formula	space group	system	method	remark	E$_{vac}$ − E$_{VBM}$ [eV]	expt.
Na2SeO4	Fddd	(010) surface, 10.4 Å film	GGA-PBE	-	7.10	-
beta-Mn$_2$V$_2$O$_7$	-	(010) slab, 8.5 Å thick film	DFT-LDA	-	5.03	Mn2V2O7 (phase not stated): ionisation energy 5.5 eV (n-type film, UPS)
ZrGeO$_4$	Cmmm	(010) slab, 16.9 Å thick film	HSE06@PBE	-	8.52	-
YLuN$_2$	P4/mmm	(110) slab, 4.7 Å thick film	DFT-LDA	-	3.13	-
Al$_6$P$_2$As$_3$Sb	Cm	(010) slab, 18.2 Å thick film	PW91	-	5.08	-
MgGeN$_2$	R3m	(11$\bar{2}$0) slab, 4.8 Å thick film	GGA-PBEsol	-	5.16	-
SnGe$_5$	P3m1	(11$\bar{2}$0) slab, hydrogen-terminated film, 4.2 Å thick	GGA-PBE	-	4.97	-
BaSrCuO3	Imm2	(010) surface, 8.1 Å film	DFT-LDA	-	3.26	-
2H-MoTe$_2$	P6$_3$/mmc	atomically thin sheet, 1L	HSE06@PBE	-	4.96	MoTe2 (P63/mmc): ionisation energy 4.9 eV ((0001) face, photoemission)
MgZn3O4	Amm2	(010) surface, 11.9 Å film	PBEsol+D3(BJ)	-	5.95	-
ordered Hg$_{0.25}$Zn$_{0.75}$S	P3m1	(11$\bar{2}$0) slab, 3.9 Å thick film	GGA-PBEsol	-	6.17	-
LiCuH$_2$	I$\bar{4}$2d	(110) slab, 6.0 Å thick film	PBE+D3(BJ)	-	4.25	-
rock-salt PbTe	Fm-3m	(001) surface, 16.4 Å film	GGA-PBEsol	-	4.29	PbTe (Fm-3m): ionisation energy 5 eV (photoemission threshold)
In$_2$GaSb$_3$	P3m1	(11$\bar{2}$0) slab, 9.0 Å thick film	GGA-PBE	-	4.45	-
gamma-CuCl	-	(110) slab, 9.4 Å thick film	GGA-PBEsol	-	5.28	-
hexagonal-diamond Ge	P63/mmc	(10-10) surface, 6.9 Å film, hydrogen-capped	GGA-PBE	-	4.45	-
ZrO$_2$	-	(100)-oriented film, roughly 10 Å in thickness, outermost O sites occupied by S	GGA-PBE	-	6.58	-
BN	F$\bar{4}$3m	(110) slab, 12.7 Å thick film	rSCAN	-	6.98	-
SnF$_4$	I4/mmm	atomically thin sheet, 4L	PBE+D3(BJ)	-	10.64	-
SnS$_2$	I$\bar{4}$2d	(110) slab, 9.5 Å thick film	RPBE+D3	-	6.15	SnS2 (P-3m1): ionisation energy 6.54 eV
ordered Sb$_2$Se$_{1.5}$Te$_{1.5}$	Cm	atomically thin sheet, 2L	r²SCAN	doubtful	5.15	-
Ta2O5	Cmmm	(010) surface, 19.3 Å film	HSE06@PBE	-	6.79	-
PbBr2	P63mc	sheet, 4 layers	HSE06@PBE	doubtful	7.41	-
MgSn$_2$GeO$_4$	-	atomically thin sheet	HSE	doubtful	5.87	-
cubic Na$_2$S	-	(111) slab, 11.3 Å thick film	r²SCAN	-	4.18	-
marcasite FeS$_2$	Pnnm	(010) slab, 8.1 Å thick film	GGA-PBE	doubtful	4.97	-
InGa3As3Sb	Cm	(010) surface, 10.4 Å film	TPSS	-	4.81	-
Ga3AlAs4	Cm	(010) surface, 10.2 Å film	AM05	-	4.91	-
Sb$_2$Se$_3$	Pnma	atomically thin sheet, 1L	HSE06@PBE	-	5.45	Sb2Se3 (orthorhombic, Pbnm setting, Pnma): ionisation energy 5.13 eV ((100) face, XPS valence band edge and secondary electron cut-off)
1T-PtSe$_2$	P$\bar{3}$m1	atomically thin sheet, 1L	GGA-PBE	-	5.59	-
Bi$_2$O$_2$Se	I4/mmm	(101) slab, 7.4 Å thick film	HSE06@PBE	-	5.35	Bi2O2Se (I4/mmm): ionisation energy 5.1 eV (n-type, valence band level)
ordered Al$_{0.75}$Ga$_{0.25}$P	Cm	(010) slab, 5.8 Å thick film	PBE0@PBE	-	6.57	-